Computed values

When the (11-20) surface of TaMoN2 [P63/mmc] (4.4 Å film) is calculated with PET-OMat-S (machine-learned potential), the E<sub>surf</sub> is 2.38 J/m2.
We ran r2SCAN on a Mo atom occupying a Nb lattice site (Mo<sub>Nb</sub>) (3-fold site) in Ta<sub>2</sub>NbN<sub>3</sub> [P3, trigonal] (sublattice concentration 1/6) and found that its lattice constant a is 5.205 Å, its lattice parameter c is 5.808 Å, its avg. dopant–NN distance (3 neighbors) is 2.023 Å and its volumetric strain based on volume per atom is -0.298 %.
When a 2D sheet of W<sub>2</sub>MoS<sub>3</sub>Se<sub>3</sub> [Cm, monoclinic] (1-layer-thick film) is calculated with PBE0@PBE (remark: doubtful), the electron affinity is 3.17 eV.
We ran r2SCAN on SnPbTe<sub>2</sub> [P4/nmm, tetragonal] and found that its calculated largest gap near E<sub>F</sub> is 0.465 eV and its calculated gap between the highest occupied and lowest unoccupied levels is 0.465 eV.
We ran TPSS on body-centered cubic gold and found that its DOS near E<sub>F</sub> (about ±0.4 eV) is 0.276 states/eV per atom.
We ran r2SCAN on a neutral O-site vacancy (V<sub>O</sub>) (site 1 of 4) in ordered Sn<sub>0.75</sub>Ge<sub>0.25</sub>O<sub>2</sub> [Pmmm, orthorhombic] (24-atom host supercell) and found that its calculated largest gap near E<sub>F</sub> is 1.552 eV and its calculated gap between the highest occupied and lowest unoccupied levels is 1.552 eV.
We ran MACE-MPA-0 (machine-learned potential) on ordered Al<sub>0.5</sub>Ga<sub>0.5</sub>P<sub>0.25</sub>As<sub>0.5</sub>Sb<sub>0.25</sub> [Cm, monoclinic] and found that its cell volume per atom is 24.2 Å^3/atom.
When neutral interstitial C (C<sub>i</sub>) in hexagonal titanium diboride (B-rich limit, 24-atom supercell) is calculated with r2SCAN, the formation energy is 6.31 eV.
When a Pb atom occupying a Hf lattice site (Pb<sub>Hf</sub>) (site 1 of 2) in ordered Hf<sub>0.75</sub>Zr<sub>0.25</sub>N [Imm2, orthorhombic] (dopant: Pb, 16.7%) is calculated with r2SCAN, the DOS near E<sub>F</sub> (about ±0.4 eV) is 0.271 states/eV per atom.
We ran r2SCAN on a thin (111)-oriented layer of Ni<sub>3</sub>Fe (≈8-Å-thick layer) and found that its workfunction is 5.10 eV.
When Sc<sub>4</sub>In<sub>2</sub>O<sub>9</sub> [Cm, monoclinic] is calculated with PBE (remark: doubtful: it includes the strain energy of another functional's geometry), the heat of formation is -2.85 eV/atom.
When the (110) surface of MnTe [Fm-3m] (9.9 Å film) is calculated with PBEsol (remark: not the ground state), the E<sub>surf</sub> is 0.64 J/m2.
When the (010) surface plane of ordered Sn<sub>0.5</sub>Si<sub>0.5</sub>O<sub>2</sub> [Cmmm, orthorhombic] (film 9.7 angstroms in thickness) is calculated with PBEsol, the electron affinity is 5.71 eV.
We ran PBEsol on CoNiB [Fmmm] and found that its magnetic moment per atom is 0.20 μB per atom.
We ran AM05 on a B atom occupying a Si lattice site (B<sub>Si</sub>) in ordered Ge<sub>0.875</sub>Si<sub>0.125</sub> [R3, rhombohedral] (sublattice concentration 1/4) and found that its DOS near E<sub>F</sub> (about ±0.4 eV) is 0.167 states/eV per atom.
When a Bi atom occupying a Nb lattice site (Bi<sub>Nb</sub>) (next to 2 S and 4 Se) in NbSSe [Pm, monoclinic] (dopant: Bi, 25%) is calculated with PBE+D3(BJ), the DOS near E<sub>F</sub> (about ±0.4 eV) is 0.504 states/eV per atom.
When mercury telluride [F-43m, cubic] is calculated with RPBE, the cell volume per atom is 38.6 Å^3/atom. In the lab, it shows a volume of 33.50 Å³/atom (diffraction).
We ran LAK on the (110) surface plane of niobium phosphide [I4<sub>1</sub>md, tetragonal] (film 3.5 angstroms in thickness) and found that its workfunction is 4.26 eV.
When a 2D sheet of ordered HfSnS<sub>1.5</sub>Se<sub>2.5</sub> [Cm, monoclinic] (1-layer-thick film) is calculated with r2SCAN+rVV10 (remark: doubtful: it includes the strain energy of another functional's geometry), the heat of formation is -1.01 eV/atom.
When a Cd atom occupying a Ti lattice site (Cd<sub>Ti</sub>) (site 2 of 2) in Ti<sub>4</sub>C<sub>3</sub> [R-3m, rhombohedral] (sublattice concentration 1/16) is calculated with PET-MAD-S 1.6 (machine-learned potential), the substitution energy E<sub>sub</sub> is 2.87 eV.
When a neutral Ti-on-Hf antisite defect (Ti<sub>Hf</sub>) in ordered Hf<sub>0.5</sub>Zr<sub>0.25</sub>Ti<sub>0.25</sub>O<sub>2</sub> [Cmmm, orthorhombic] (24-atom host supercell) is calculated with B3LYP, the calculated largest gap near E<sub>F</sub> is 4.233 eV and the calculated gap between the highest occupied and lowest unoccupied levels is 4.233 eV.
When ordered Hf<sub>0.5</sub>Zr<sub>0.5</sub>N [C2/m, monoclinic] is calculated with SevenNet-l3i5 (machine-learned potential) (remark: without LO-TO splitting), the ω<sub>max</sub>(Γ) is 687 cm⁻¹.
When PtNiGe2 [Pmn21] is calculated with LDA, the calculated electronic band gap is 0.00 eV.
We ran revTPSS on a Sb atom occupying a Si lattice site (Sb<sub>Si</sub>) in ordered MgSn<sub>0.5</sub>Si<sub>0.5</sub>O<sub>3</sub> [R3, rhombohedral] (sublattice concentration 1/4) and found that its total spin moment per cell is 0.926 Bohr magnetons and its largest on-site spin moment is 0.220 Bohr magnetons.